GaIn$_{5}$P$_{6}$ (P31m) / r2SCAN / polycrystalline transverse sound velocity: 2.815 km s⁻¹ / Debye temperature from elastic wave velocities: 320.4 K
Mo$_{2}$VSc (P2/m) / PBEsol / polycrystalline transverse sound velocity: 2.604 km s⁻¹ / Debye temperature from elastic wave velocities: 349.1 K
rutile NiF$_{2}$ / PBE / polycrystalline transverse sound velocity: 2.926 km s⁻¹ / Debye temperature from elastic wave velocities: 433.3 K [observed: transverse speed of sound 3.088 km/s (rutile, 300 K, isotropic Hill average from single-crystal elastic constants, ultrasonic pulse), Debye temperature 459 K (single crystal, from elastic constants)]
ZrGeO$_{4}$ (P2$_{1}$/c) / PBEsol / polycrystalline transverse sound velocity: 4.264 km s⁻¹ / Debye temperature from elastic wave velocities: 637.0 K
AlInPSb (Pmm2) / PBE / polycrystalline transverse sound velocity: 2.591 km s⁻¹ / Debye temperature from elastic wave velocities: 283.4 K
WHf (Cmmm) / PBE / polycrystalline transverse sound velocity: 1.919 km s⁻¹ / Debye temperature from elastic wave velocities: 243.4 K
monoclinic HfO$_{2}$ (P2$_{1}$/c) / PBE / polycrystalline transverse sound velocity: 3.146 km s⁻¹ / Debye temperature from elastic wave velocities: 460.7 K [observed: Debye temperature 484 K (polycrystal, from elastic constants, from sonic-resonance elastic moduli)]
Cd$_{2}$SSe (P$\bar{4}$m2) / AM05 / polycrystalline transverse sound velocity: 1.779 km s⁻¹ / Debye temperature from elastic wave velocities: 200.8 K
rutile-type MnF$_{2}$ / PBEsol+U / polycrystalline transverse sound velocity: 2.731 km s⁻¹ / Debye temperature from elastic wave velocities: 388.1 K [observed: transverse speed of sound 2.804 km/s (rutile, 298 K, isotropic Hill average from single-crystal elastic constants, resonance), Debye temperature 367 K (rutile, from elastic constants)]
TiS$_{2}$ (Pa$\bar{3}$) / GFN1-xTB (tight binding) / polycrystalline transverse sound velocity: 4.148 km s⁻¹ / Debye temperature from elastic wave velocities: 536.7 K [observed: TiS2 (P-3m1): Debye temperature 234 K (calorimetric, from T^3 term, counting one atom per mole, low-temperature heat capacity)]
Al$_{3}$PAs$_{2}$ (P3m1) / PBEsol / polycrystalline transverse sound velocity: 3.553 km s⁻¹ / Debye temperature from elastic wave velocities: 420.1 K
Al$_{3}$P$_{2}$As (P3m1) / PBE / polycrystalline transverse sound velocity: 4.062 km s⁻¹ / Debye temperature from elastic wave velocities: 480.8 K